Calculated properties

At the optB88-vdW level, rock-salt sodium bromide (Fm-3m) (remark: without LO-TO splitting) shows a top optical phonon of 141 cm-1. Experimentally, NaBr (Fm-3m) has a highest zone-centre phonon of 135 cm⁻¹ (film, far-infrared transmission).
At the PBE+D3 level, Ba3ZnSb2O9 (P63/mmc) shows a calculated least direct gap of 2.24 eV.